Computed values

According to PBE, a (010)-oriented surface of C1 Hf2 N1 [No. 12] (thickness t = 4.9 Å) (remark: doubtful) has a density of states within about 0.2 eV of the Fermi energy of 0.467 states/eV per atom.
According to PBE, arsenic incorporated on the germanium sublattice (site 2 of 3) in Ge1 Si3 [No. 146] (1 out of 6) (remark: doubtful: it includes the strain energy of another functional's geometry) has an energy of substitution of 0.5 eV.
At the r2SCAN+rVV10 level, α-TiBr3 (remark: doubtful: the run may have ended in a false, metastable or unconverged electronic or spin state) shows a density of states within about 0.2 eV of the Fermi energy of 0.716 states/eV per atom and a degree of spin polarisation around E_F of 100 %.
At the r²SCAN level, lead incorporated on the indium sublattice in Al1 Cd1 In1 O4 [No. 160] ((0001) biaxial strain ε_∥ = +1.5% (ordered-cell indexing), 1 of 4 sublattice sites) (remark: doubtful) shows a cell spin magnetic moment of 0.125 μ_B and a largest atomic spin magnetic moment of 0.033 μ_B.
According to PBEsol+D3(BJ), In3 Mg1 [No. 221] has a calculated E_g of 0.0 eV.
As measured, ZrTiO4 (alloy, Pbcn) has a band gap of 3.65 eV (diffuse reflectance at room temperature). At the PBE0 level, ZrTiO4 [Pc] shows a calculated largest energy gap near the Fermi level of 5.333 eV and a calculated energy of the lowest unoccupied state relative to the highest occupied state of 5.333 eV.
According to revPBE, a (100)-oriented surface of matlockite-type SrFBr [No. 129] (thickness t = 4.2 Å) has an E_vac − E_VBM of 7.0 eV.
At the HSE06@PBE level, a (110)-oriented surface of Li3 P1 S2 Se2 [No. 42] (thickness t = 5.8 Å) (remark: doubtful: the step to a band edge, which was taken from another method's bands, may not hold here) shows a calculated E_g of 3.3 eV.
At the LDA level, C1 N1 Nb2 [No. 166] shows a density of states within about 0.2 eV of the Fermi energy of 0.319 states/eV per atom and a ⟨v_F⟩ of 7.264 10⁵ m/s.
According to LDA, the (11-20) surface of PtSTe [P3m1] (9.6 Å film) has a work function Φ of 5.2 eV.
According to PBE+D3(BJ), Se4 Ta1 V1 [No. 187] has a density of states within about 0.4 eV of the Fermi energy of 0.533 states/eV per atom, a degree of spin polarisation around E_F of -12.15 % and a largest atomic spin magnetic moment of 0.924 μ_B.
At the HSE06@PBE level, a (11-20)-oriented surface of 3R-AgAlO2 (thickness t = 4.4 Å) shows an E_vac − E_VBM of 6.4 eV.
At the PBE0@PBE level, the (11-20) surface of GaAlSb2 [R3m] (11.0 Å film) shows a calculated E_g of 1.7 eV.
According to r²SCAN, a neutral Hf vacancy in HfZrN2 [P-3m1] (32-atom cell, from the pure elements) has a formation enthalpy of 4.0 eV.
When TaPbSe2 (P-6m2) is measured, a = 3.45, c = 9.35 Å (alpha phase, hexagonal, X-ray diffraction). At the PBEsol level, TaPbSe2 [P-6m2] shows a lattice parameter a of 3.420 Å, a lattice constant c of 9.345 Å, a ρ of 9.581 g/cm^3, an average nearest-neighbor distance of 2.687 Å and a minimum atomic pair distance r_min of 2.578 Å.
In experiments on bulk GeO2 (rutile, P42/mnm), the band gap is 4.68 eV. At the PBE0@PBE level, a (001)-oriented surface of alpha-PbO2-type GeO2 (thickness t = 7.3 Å) shows a calculated E_g of 4.5 eV.